First-principles data

Formula  Space group  Functional  Total magnetic moment per atom [μB per atom]  expt.
Sc8AgGa2  C2/m  r2SCAN  0.00  -
Cs2SrCoF6  Fm-3m  r2SCAN+U  0.30  -
Y3AgZn  Cmcm  r2SCAN  0.00  -
KNiSnS3  P2_1/m  r2SCAN  0.00  -
Ti3Ir  Fm-3m  r2SCAN  0.00  -
FeUBr6  C2/m  r2SCAN+U+rVV10  0.00  -
Hf2AuZn  P4/mmm  r2SCAN  0.30  -
Pu3I3Cl5  P-62m  r2SCAN+U  1.45  -
Ca8Ag2Si  Cm  r2SCAN  0.04  -
Li2BaPu2O7  I4/mmm  r2SCAN  0.00  -
RbCuBr2F  P21/m  r2SCAN+U+rVV10  0.00  -
PdVS2  Ibam  r2SCAN+rVV10  0.00  -
CoVO3  P-1  r2SCAN+U  0.00  -
TlCrVCl6  P-31c  r2SCAN+U+rVV10  0.67  -
LaFe4Si4  I4/m  r2SCAN  0.00  -
GdIrH3  Cmcm  r2SCAN  1.41  -
Ba3Pa2PuAs6  C2/m  r2SCAN+rVV10  0.47  -
FePuF6  P-1  r2SCAN+U  0.00  -
NH4WCl6  C2/c  r2SCAN+U+rVV10  0.00  -
NaCu3F6  Cmmm  r2SCAN  0.20  -
Cs3CeAc2O6  C2/m  r2SCAN+U  0.08  -
TlFe(PO4)2  C2/m  r2SCAN+U  0.00  -
UMn2Ge2  I4/mmm  r2SCAN  0.00  saturation moment per atom 1.23 μB (single crystal, pulsed-field magnetisation along the easy c axis)
Y2Mg2Fe  I4/mmm  r2SCAN  0.00  -